[r2SCAN] Ti4Mo (I4/m): mean atomic volume = 16.9 Å3/atom
[optPBE-vdW] Pd2Te (P63/mmc): mean atomic volume = 20.3 Å3/atom
[SCAN+rVV10] NiPtAl₄ (Pmmn), 2:2 superlattice: mean atomic volume = 15.7 Å3/atom
[r2SCAN] Gd₃GaO (Pm3̄m): mean atomic volume = 21.6 Å3/atom
[r2SCAN] HfScGa₄ (Pmmm), 1:1 superlattice: mean atomic volume = 17.1 Å3/atom
[MACE-MPA-0 (machine-learned potential)] BaSr₂Mg (P4mm): mean atomic volume = 47.8 Å3/atom
[rev-vdW-DF2] NbSeS (P3m1), 4:4 superlattice: mean atomic volume = 20.6 Å3/atom
[PBEsol] D03 Fe3Ga (Fm-3m): mean atomic volume = 11.4 Å3/atom [expt.: Fe3Ga (Pm-3m): volume = 12.67 Å³/atom (diffraction)]